First-principles data

A 2D form of NaBiCl4 (sodium tetrachlorobismuthate) (in-plane strain: +2%, biaxial) was studied in PBEsol, where its ionisation energy equals 7.48 eV.
Within HSE06, GeBi4Te7 in P-3m1 is found to have a calculated band gap Eg of 0.71 eV. When it is measured, the band gap is 0.17 eV (layered, alternating Bi2Te3 quintuple and GeBi2Te4 septuple layers, PbBi4Te7 type, single crystal, 23 K, ARPES).
Ti3HfO8 in C222 (under uniaxial strain of +1.2% in the [010] direction) was studied in LDA, where its unit-cell parameter a equals 5.341 angstrom, its cell length b equals 9.871 angstrom, its cell parameter along the c axis equals 5.347 angstrom, its calculated density equals 5.302 g/cm^3, its mean nearest-neighbour (NN) spacing equals 1.921 angstrom and its shortest bond length from Ti to its first coordination sphere equals 1.894 angstrom.
Within LDA, MnAgRb2F6 in Fm-3m is found to have a magnetic moment of 0.40 Bohr magnetons per atom.